First-principles data

GGA-PBEsol predicts that the (110) surface of NiAg₂Al₅ (Pmm2) (9.3 Å thick) has a calculated band gap of 0.00 eV.

PET-OMat-S+D3(BJ) (machine-learned potential) predicts that the point defect S_{Se}[0] (site 3 of 3) in ordered In₀.₇₅Ga₀.₂₅Se₀.₇₅S₀.₂₅ (P3m1) (32-atom supercell, elemental reference states) has a formation energy of -0.26 eV.

PET-MAD-S 1.6 (machine-learned potential) predicts that the point defect V_{Zr}[0] in Hf₂ZrC₂N (P3m1) (24-atom supercell at +2.4% equibiaxial strain parallel to (0001), pure elements as reservoirs) has a formation energy of 6.30 eV.

GGA-PBEsol predicts that the (010) surface of gold(III) oxide (Fdd2) (6.4 Å thick) has a mean distance to the nearest neighbour of 1.960 Å, a distance between the film's outermost nuclei of 5.170 Å and a shortest distance between two atoms of 1.940 Å.

PW91 gives the (001) surface of Ni (Fm-3m) (3.5 Å film) (remark: doubtful: it includes the strain energy of another functional's geometry) a surface energy of 2.17 J/m². In experiments on Ni (Fm-3m), the mean surface energy is 1.86 J/m².

GGA-PBEsol gives the (100) surface of BiAs (C2/m) (14.4 Å film) a work function of 4.32 eV.

PBE+D3(BJ) gives a freestanding sheet of ordered Hf₀.₂₅Ti₀.₇₅NCl (Cmm2) (2-layer) (remark: doubtful) an electron affinity of 6.04 eV.

GGA-PBE predicts that chalcopyrite cadmium germanium arsenide (remark: doubtful: it includes the strain energy of another functional's geometry) has a formation energy of -0.06 eV per atom. Measurements on it find a formation enthalpy of -64.8 kJ/mol, or -0.168 eV/atom.

GGA-PBEsol gives CuAl₆ (C2/m) a volume of 15.4 Å³ per atom.

HSE06@PBE gives the (111) surface of antifluorite sodium oxide (9.6 Å thick) a calculated smallest direct gap of 2.993 eV.

PBE+SOC gives Ru (Cmcm) a calculated band gap of 0.00 eV. Measurements on Ru (P63/mmc) find a band gap of 0 eV (a metal, no gap).

HSE06@PBE predicts that a sheet of SnGeBi4Te8 (C2/m) (2 layers) has a calculated smallest direct gap of 0.872 eV.

GGA-PBE predicts that the point defect V_{Ge}[0] in alpha-quartz germanium dioxide (P3₁21) (simulation box of 27 atoms) has a net spin moment of the cell of 4 μB and a largest spin moment on one atom of 0.828 μB.

GGA-PBEsol gives the (110) surface of NaCl-type lithium hydride (18.3 Å thick) an electron affinity of 1.54 eV.

r2SCAN+rVV10 predicts that a neutral Pb vacancy in SnPb2Si3Ge6 (P31m) (36-atom cell, from the pure elements) (remark: doubtful: it includes the strain energy of another functional's geometry) has a formation energy of 1.22 eV.

r²SCAN predicts that the point defect Sb_{V} in TiVO₄ (P4̄2₁m) (substituted fraction x = 1/4) has a density of states within about 0.4 eV of the Fermi level of 0.200 states/eV per atom, a spin polarisation near the Fermi level of 99.32 %, a net spin moment of the cell of 4 μB and a largest spin moment on one atom of 1.383 μB.